First-principles data

According to PBE+D3(BJ), BiVS₄ (P2/m, No. 10) (-1.5% [010] uniaxial strain) has a longest Bi bond length in the first coordination shell of 2.719 Å and a strain averaged over the two transverse directions of 0.344 %.

According to GGA-PBEsol, A15 Mo₃Os ((001)-plane biaxial strain: +2.4%, cell clamped out of plane) has a min. optical phonon freq. at Γ (imag. as negative) of 81.59 1/cm.

According to PET-OMat-S (machine-learned potential), BiTiO₃ (Pm-3m, No. 221) has a bulk modulus B of 179 GPa.

At the PET-OMAD-S (machine-learned potential) level, ordered Li₃P₀.₅As₀.₅ (P4/mmm, No. 123) shows an atomic volume of 14.3 Å^3/atom.

According to rigid-ion Morse (force field), ordered Ge₀.₂₅Si₀.₇₅O₂ (Immm, No. 71) (+2.25% shear deformation between [010] and [100]) (remark: without LO-TO splitting) has an ω_max(Γ) of 1037 1/cm.

At the GGA-PBE level, Mg₂PBr (P3m1, No. 156) (-2.4% (0001) biaxial strain) shows a unit cell dimension a of 3.891 Å, a cell length c of 6.875 Å, a density of 2.939 g cm⁻³, a mean nearest-neighbour (NN) spacing of 2.558 Å, a minimum first-shell distance around P of 2.503 Å and a longest P bond length in the first coordination shell of 2.598 Å.

At the GGA-PBEsol level, ordered Ge₀.₉Si₀.₁ (R3m, No. 160) (-3.6% (0001) biaxial strain) shows an atomic volume of 21.2 Å^3/atom.

At the PBE+U level, LiEuRh (Pnma) shows a unit cell dimension a of 7.281 Å, a b-axis lattice constant of 4.159 Å and a cell length c of 16.76 Å.

At the PET-OMat-S (machine-learned potential) level, Cd₅ZnS₃Se₃ (P3m1, No. 156) shows a min. optical phonon freq. at Γ (imag. as negative) of 23.61 1/cm.

In the lab, unstrained CaTiO3 (Pnma) shows a band gap of 3.4 eV (single crystal). At the HSE level, CaTiO₃ (P4mm, No. 99) (at the lattice parameters of PbTiO₃) shows a calculated bandgap of 3.89 eV.

According to r2SCANh, In₄GaSb₃P₂ (Imm2, No. 44) has a calculated bandgap of 0.64 eV.

According to SevenNet-0 (machine-learned potential), Sc2InAlO6 (R3) (+2% biaxial strain in the (0001) plane) has an E_strain of 9.770 meV/atom and a mean in-plane stress (negative in compression) of 6.829 GPa.

According to GGA-PBEsol, CuAu-ordered In₀.₅Ga₀.₅Sb (P-4m2, No. 115) has an atomic volume of 31.4 Å^3/atom.

At the SCAN level, Sr₃ZrSn₂O₉ (Cmmm, No. 65) (remark: doubtful: it includes the strain energy of another functional's geometry) shows an E_f of -2.89 eV per atom.

At the GGA-PBEsol level, Be₁₂Cr (I4/mmm, No. 139) shows an atomic volume of 8.1 Å^3/atom.

In experiments on KMgSb (P4/nmm), a = 4.812, c = 8.202 Å. According to GGA-PBEsol, KMgSb (P4/nmm, No. 129) has a density of 3.304 g cm⁻³, a mean nearest-neighbour (NN) spacing of 3.133 Å, a unit cell dimension a of 4.774 Å, a cell length c of 8.169 Å and a mean distance between the antimony site and the 4 closest atoms of 2.906 Å.

According to PBE+D3(BJ), WVS4 (P-6m2) (+1% uniaxial strain along [1-100], other dimensions held) has a mean nearest-neighbour (NN) spacing of 2.375 Å, a minimum first-shell distance around S of 2.345 Å and a longest S bond length in the first coordination shell of 2.412 Å.

Experimentally, unstrained MnTe (Fm-3m) has a volume of 26.73 Å³/atom (diffraction). At the PET-OMat-S (machine-learned potential) level, MnTe (P63/mmc) (+1.2% biaxial strain in the (0001) plane) (remark: doubtful: it relaxed to a cell whose proportions differ from the given one's by over 8%) shows an atomic volume of 23.6 Å^3/atom.

According to GGA-PBEsol, Co6ZnGeC2 (P4/mmm) has an atomic volume of 10.1 Å^3/atom.

At the PET-OMAD-S (machine-learned potential) level, MgCdSTe (P3m1, No. 156) (+1% (0001) biaxial strain) shows an E_strain of 1.235 meV/atom and a mean in-plane stress (negative in compression) of 0.684 GPa.

According to GGA-PBE, a sheet of WTe2 has an electron affinity (EA) of 3.57 eV.

At the LDA level, Ga₂NP (P3m1, No. 156) shows an atomic volume of 15.3 Å^3/atom.

At the MS2 level, TiV (Pm-3m) (remark: doubtful) shows a density of states N(E) averaged over approximately E_F ± 0.2 eV of 2.230 states/eV per atom, an average Fermi velocity of 3.063 10⁵ m/s and an energy relative to the P-6m2 phase of -61.17 meV/atom.

At the GGA-PBEsol level, MgGa₂S₂Se₂ (C2, No. 5) (+2.25% (001) biaxial strain) shows an effective mass of electrons of 0.21 mₑ.